First-principles data

When Mn<sub>2</sub>BaPSb (space group I4mm) (↑↓↑↓ spin stacking of (100) planes) is calculated with MVS, the net magnetic moment is 0.0 μB/atom.
When SnCu<sub>2</sub>Sb (space group P-6m2) is calculated with DFT (PBEsol) (remark: doubtful), the mean Fermi velocity is 8.506 10⁵ m/s.
We ran r2SCAN+D3(BJ) on Ti<sub>3</sub>S<sub>4</sub>Se<sub>2</sub> (space group P3m1) (constrained to the W<sub>3</sub>S<sub>4</sub>Se<sub>2</sub> lattice) and found that its mean distance to the nearest neighbour is 2.434 Å and its mean distance from the Ti site to its 6 nearest neighbours is 2.434 Å.
We ran r2SCAN+rVV10+SOC on C<sub>6</sub>F<sub>4</sub>I<sub>2</sub> (space group P2<sub>1</sub>/c) and found that its hole mass (harmonic mean over directions) is 1.826 m_e.
We ran r2SCAN+D3(BJ) on CBr<sub>4</sub>N<sub>2</sub>S<sub>3</sub> (space group Pna2<sub>1</sub>) and found that its volume is 24 Å³/atom.
When CoCa<sub>2</sub>O<sub>3</sub> (space group C2/m) is calculated with PET-OMat-S (machine-learned potential) (remark: not the ground state), the elastic Debye temperature is 539.8 K.
When Sn<sub>4</sub>Mg<sub>3</sub>GeO<sub>8</sub> (space group Pm) (P = 1.5 GPa) is calculated with rev-vdW-DF2, the longest distance from Mg to its first shell of neighbours is 2.209 Å and the change in volume is -3.486 %.
When Ga<sub>2</sub>Ni<sub>4</sub>La<sub>3</sub> (space group C2/m) ((100) biaxial strain, ε = +0.8%) is calculated with DFT (r2SCAN), the longest distance from Ni to its first shell of neighbours is 3.229 Å and the strain normal to the (100) plane is -1.121 %.
We ran r2SCAN-L on GaW<sub>3</sub>C<sub>2</sub> (space group P6<sub>3</sub>/mmc) and found that its theoretical band gap is 0.0 eV.
We ran DFT (PBEsol) on Zr<sub>2</sub>CaSrO<sub>6</sub> (space group I-42m) and found that its hole mass (harmonic mean over directions) is 0.957 m_e.
We ran hybrid DFT (HSE06) on InGaSc5Sb7 (space group R3m) (lattice parameters set to InGaAl5Sb7 values) and found that its theoretical band gap is 1.0 eV.
When PdMoWV (space group P4/nmm) is calculated with DFT (PBEsol), the density of states within about 0.4 eV of the Fermi level is 0.714 states/eV per atom and the energy relative to the I4mm order is 40.81 meV/atom.
We ran DFT (PBEsol) on Al<sub>4</sub>Ga<sub>4</sub>P<sub>5</sub>As<sub>3</sub> (space group Pmm2) and found that its formation energy is -0.4 eV/atom.
When Rh<sub>3</sub>CoSb<sub>4</sub>P<sub>4</sub> (space group P1) is calculated with DFT (r2SCAN) (remark: doubtful), the hole mass (harmonic mean over directions) is 0.256 m_e.
We ran rev-vdW-DF2 on C<sub>12</sub>H<sub>6</sub>N<sub>2</sub>O<sub>2</sub>S<sub>2</sub> (space group P2<sub>1</sub>/c) (P = 4 GPa) and found that its mean electron effective mass is 1.90 m_e.
When Bi2Pb2KRb (space group P3m1) is calculated with r2SCAN+SOC, the volume is 42 Å³/atom.
When Al<sub>4</sub>NiCo<sub>5</sub>WTi (space group Pmmm) is calculated with optPBE-vdW, the density of states within about 0.4 eV of the Fermi level is 0.736 states/eV per atom.
When CsRbNaYCl6 (space group F-43m) is calculated with DFT (PBEsol), the lattice constant a is 10.61 Å, the density is 3.020 g/cm³, the mean distance to the nearest neighbour is 2.840 Å, the shortest distance from Rb to its first shell of neighbours is 3.751 Å and the longest distance from Rb to its first shell of neighbours is 3.751 Å.
When C<sub>6</sub>HBr<sub>2</sub>N<sub>3</sub>O<sub>6</sub> (space group C2) is calculated with PBE0, the theoretical band gap is 4.5 eV.
When Sc5SeS4 (space group R-3m) is calculated with hybrid DFT (HSE06), the volume is 18 Å³/atom.
When GaAgZr (space group P6<sub>3</sub>/mmc) is calculated with DFT (PBEsol), the density of states within about 0.2 eV of the Fermi level is 0.742 states/eV per atom, the shear modulus (Hill average) is 58.18 GPa, the Young's modulus (Hill average) is 150.5 GPa, the elastic constant C11 is 231.6 GPa, the elastic constant C12 is 85.95 GPa and the elastic constant C13 is 87.50 GPa.
When FeHf<sub>3</sub> (space group Cmcm) ((001) biaxial strain, ε = +3%) is calculated with DFT (PBEsol), the density of states within about 0.2 eV of the Fermi level is 1.198 states/eV per atom, the energy relative to the unstrained cell is 16.36 meV/atom and the mean in-plane stress, positive in tension is 4.246 GPa.
When PbHgF<sub>6</sub> (space group R-3) is calculated with DFT (r2SCAN), the theoretical band gap is 1.9 eV.
We ran DFT (PBEsol) on In<sub>5</sub>NiY (space group P4/mmm) and found that its reflectance at 589 nm is 65.50 %, its refractive index at 589 nm is 3.260, its extinction coefficient at 589 nm is 4.433, its refractive index at 193 nm is 0.643 and its extinction coefficient at 193 nm is 2.202.
We ran revTPSS on TiLaO<sub>3</sub> (space group P3m1) (constrained to the LaScO<sub>3</sub> lattice) and found that its density of states within about 0.2 eV of the Fermi level is 0.470 states/eV per atom, its spin polarisation near the Fermi level is 99.91 % and its largest spin moment on one atom is 0.875 μB. When unstrained TiLaO3 (orthorhombic perovskite, GdFeO3-type, Pnma) is measured, the ordered moment is 0.57 μB (for Ti, neutron powder diffraction).
We ran HSEsol on CaPb4Te5 (space group I4/m) and found that its onset of strong absorption (10 per μm) is 1.793 eV, its reflectance at 589 nm is 57.77 %, its refractive index at 589 nm is 6.430, its extinction coefficient at 589 nm is 2.387, its refractive index at 193 nm is 0.872 and its extinction coefficient at 193 nm is 1.574.
When RhB2 (space group Pmmn) is calculated with SG4, the density of states within about 0.2 eV of the Fermi level is 0.478 states/eV per atom.
When Zr<sub>3</sub>HfY<sub>4</sub>O<sub>14</sub> (space group R-3m) ((0001) biaxial strain, ε = -1.5%) is calculated with PET-OMat-S (machine-learned potential), the volume is 13 Å³/atom.
We ran DFT-LDA on ordered Cd<sub>0.2</sub>Zn<sub>0.8</sub>O (space group Immm) (+3% axial strain in the [010] direction) and found that its energy relative to the unstrained cell is 5.191 meV/atom and its uniaxial stress, positive in tension is 5.316 GPa.
We ran optB88-vdW on Nb<sub>3</sub>TiS<sub>4</sub>Se<sub>4</sub> (space group P3m1) and found that its density of states within about 0.4 eV of the Fermi level is 0.638 states/eV per atom and its largest spin moment on one atom is 0.002 μB.
When Cu3Au-type PtNi<sub>3</sub> is calculated with DFT (PBEsol), the density is 13.22 g/cm³, the mean distance to the nearest neighbour is 2.545 Å, the lattice constant a is 3.599 Å and the mean distance from the Pt site to its 12 nearest neighbours is 2.545 Å. In experiments on PtNi3 (Pm-3m), a = 3.646 Å (295 K).
We ran DFT (PBEsol) on Sn<sub>3</sub>NiAg<sub>2</sub>La<sub>3</sub> (space group P-62m) and found that its density of states within about 0.2 eV of the Fermi level is 0.735 states/eV per atom, its shear modulus (Hill average) is 33.76 GPa, its Young's modulus (Hill average) is 88.13 GPa, its elastic constant C11 is 114.9 GPa, its elastic constant C12 is 47.90 GPa and its elastic constant C13 is 61.77 GPa.